Computed values

zinc blende ZnS with Mg on 33.3% of the cation sites, stress-free, one quasi-random Zn32Mg16S48 cell
functional: GGA-PBEsol
remark: not checked against measurements
lattice constant a: 5.454 Å

a (111) superlattice of rock-salt MgO and ZnO, 2 and 2 cation planes in turn, stress-free, space group R-3m, pseudocubic axes a ≤ b ≤ c
functional: r2SCAN+rVV10
remark: not checked against measurements
a: 4.224 Å
b lattice parameter: 4.224 Å
cell parameter along the c axis: 4.224 Å
volume per formula unit: 18.84 Å^3

polar orthorhombic (Pca21) Hf0.75Zr0.25O2 with Ga on 12.5% of the cation sites and compensating vacancies on 3.12% of the O sites, stress-free, one quasi-random Hf21Zr7Ga4O62 cell
functional: r²SCAN
remark: not checked against measurements
lattice constant a: 5.264 Å
unit-cell parameter b: 5.019 Å
unit-cell edge c: 5.066 Å

Zn/Si co-substituted AlN in the layered hexagonal phase, kept flat, with cation-site fractions of 16.7% and 16.7%, respectively, clamped to the wurtzite phase's (0001) plane at +2% biaxial strain, one quasi-random Al32Zn8Si8N48 cell
functional: r2SCAN+rVV10
remark: not checked against measurements
lattice constant a: 3.160 Å
unit-cell edge c: 4.417 Å

magnesium- and antimony-doped TiO$_2$ anatase (4 Mg and 8 Sb in place of titanium in 12 formula units), lowest arrangement found, stress-free, space group Cm, the ideal anatase cell's axes a ≤ b
functional: r2SCAN+rVV10
remark: not checked against measurements
a: 3.920 Å
b lattice parameter: 3.921 Å
cell parameter along the c axis: 9.769 Å
volume per formula unit: 37.54 Å^3
maximum deviation of the cell angles from 90°: 0.3 °

(Li, Zr)-codoped w-GaN with Li on 8.33% and Zr on 16.7% of cation sites, stress-free, one quasi-random Ga36Zr8Li4N48 cell
functional: HSE
remark: not checked against measurements
lattice constant a: 3.273 Å
unit-cell edge c: 5.185 Å

rock salt AlN with Mg on 6.25% of the cation sites and Mo on 2.08% of the cation sites, stress-free, one quasi-random Al44Mg3MoN48 cell
functional: r2SCAN+rVV10
remark: not checked against measurements
lattice constant a: 4.059 Å

AlN:Hf with compensating cation vacancies, layered hexagonal with the layers fixed flat, cation-site fractions 6.25% Hf and 2.08% vacant, clamped to the wurtzite phase's (0001) plane at -3% biaxial strain, one quasi-random Al44Hf3N48 cell
functional: r²SCAN
remark: not checked against measurements
lattice constant a: 3.048 Å
unit-cell edge c: 4.736 Å

Mg/Hf co-substituted Al$_{0.67}$Sc$_{0.33}$N in the layered hexagonal phase, kept flat, with cation-site fractions of 4.17% and 4.17%, respectively, stress-free, one quasi-random Al28Sc16Hf2Mg2N48 cell
functional: GGA-PBEsol
remark: not checked against measurements
lattice constant a: 3.464 Å
unit-cell edge c: 4.302 Å

layered hexagonal (held flat) AlN with Ca on 8.33% of the cation sites and Zr on 8.33% of the cation sites, clamped to the wurtzite phase's (0001) plane at 0% biaxial strain, one quasi-random Al40Ca4Zr4N48 cell
functional: DFT-LDA
remark: not checked against measurements
lattice constant a: 3.189 Å
unit-cell edge c: 4.489 Å

zb-AlN:Ga,Y with Ga on 8.33% and Y on 8.33% of cation sites, stress-free, one quasi-random Al40Ga4Y4N48 cell
functional: DFT-LDA
remark: not checked against measurements
lattice constant a: 4.421 Å

Ce-doped BaTiO$_3$ perovskite (1 Ce replacing Ti per 8 f.u.), stress-free, space group R3m, pseudocubic axes a ≤ b ≤ c
functional: GGA-PBEsol
remark: not checked against measurements
a: 4.059 Å
b lattice parameter: 4.059 Å
cell parameter along the c axis: 4.059 Å
volume per formula unit: 66.86 Å^3
mean metal–anion–metal bridging angle between octahedra: 170.6 °
maximum deviation of the cell angles from 90°: 0.2 °

wurtzite Ga$_{0.833}$La$_{0.167}$N, 180° domain wall, (10$\bar{1}$0) wall plane, the zigzag inversion boundary IDB*, one random arrangement of 216 sites
functional: r2SCAN+rVV10
single-domain lattice constant a: 3.313 Å
single-domain lattice constant c: 5.339 Å

rocksalt-structured AlN with 12.5% of its cation sites taken by In and 12.5% by Y, stress-free, one quasi-random Al36In6Y6N48 cell
functional: GGA-PBEsol
remark: not checked against measurements
lattice constant a: 4.270 Å

Zn/Zr co-substituted GaN in the layered hexagonal phase, kept flat, with cation-site fractions of 16.7% and 16.7%, respectively, clamped to the wurtzite phase's (0001) plane at -2% biaxial strain, one quasi-random Ga32Zn8Zr8N48 cell
functional: r²SCAN
remark: not checked against measurements
lattice constant a: 3.208 Å
unit-cell edge c: 5.334 Å

(Nb_Mg)_2(Li_Mg)_6 in rock-salt MgO, 16-f.u. cell, lowest arrangement found, stress-free, space group Fmmm, pseudocubic axes a ≤ b ≤ c
functional: DFT-LDA
remark: not checked against measurements
a: 4.099 Å
b lattice parameter: 4.193 Å
cell parameter along the c axis: 4.193 Å
volume per formula unit: 18.02 Å^3
maximum deviation of the cell angles from 90°: 0.3 °

Ba-substituted polar orthorhombic HfO$_2$ with Ba on 6.25% of cation sites and 3.12% of the O sites vacant to compensate it, (111) film at -2% biaxial strain, one quasi-random Hf30Ba2O62 cell
functional: r2SCAN+rVV10
remark: not checked against measurements
lattice constant a: 5.239 Å
unit-cell parameter b: 4.972 Å
unit-cell edge c: 5.066 Å

layered hexagonal (held flat) GaN with As on 2.08% of the anion sites, stress-free, Ga48N47As cell
functional: GGA-PBEsol
remark: not checked against measurements
lattice constant a: 3.319 Å
unit-cell edge c: 4.800 Å

Pca2_1 HfO$_2$:Mg with 3.12% Mg on the cation sublattice and 1.56% compensating plus 1.56% uncompensated V_O on the O sublattice, stress-free, one quasi-random Hf31MgO62 cell
functional: GGA-PBEsol
remark: not checked against measurements
lattice constant a: 5.216 Å
unit-cell parameter b: 5.011 Å
unit-cell edge c: 5.046 Å

Mg/Ti co-substituted AlN in the layered hexagonal phase, kept flat, with cation-site fractions of 16.7% and 16.7%, respectively, clamped to the wurtzite phase's (0001) plane at +1% biaxial strain, one quasi-random Al32Mg8Ti8N48 cell
functional: GGA-PBEsol
remark: not checked against measurements
lattice constant a: 3.225 Å
unit-cell edge c: 4.355 Å

disilicon dinitride oxide (space group Cmc2$_1$), sinoite structure, axes c < b < a
functional: r²SCAN
a: 8.882 Å
b-axis lattice constant: 5.498 Å
unit-cell edge length c: 4.854 Å
experiment: a = 8.843, b = 5.473, c = 4.835 Å (diffraction, on the paper's own axes)

zb-Al$_{0.67}$Sc$_{0.33}$N:Ca,Ti with Ca on 8.33% and Ti on 8.33% of cation sites, stress-free, one quasi-random Al24Sc16Ti4Ca4N48 cell
functional: r²SCAN
remark: not checked against measurements
lattice constant a: 4.626 Å

180° domain wall on the (010) plane of Pca2_1 Hf$_{0.889}$Y$_{0.056}$Nb$_{0.056}$O$_2$, with the tetragonal pattern kept and the polar layers in register, one random arrangement of 216 sites
functional: r2SCAN+rVV10
single-domain lattice constant a: 5.240 Å
lattice constant b (of a single domain): 5.030 Å
single-domain lattice constant c: 5.054 Å

(Ca, Sn)-codoped w-AlN with Ca on 25% and Sn on 25% of cation sites, stress-free, one quasi-random Al24Ca12Sn12N48 cell
functional: HSE
remark: not checked against measurements
lattice constant a: 3.372 Å
unit-cell edge c: 5.317 Å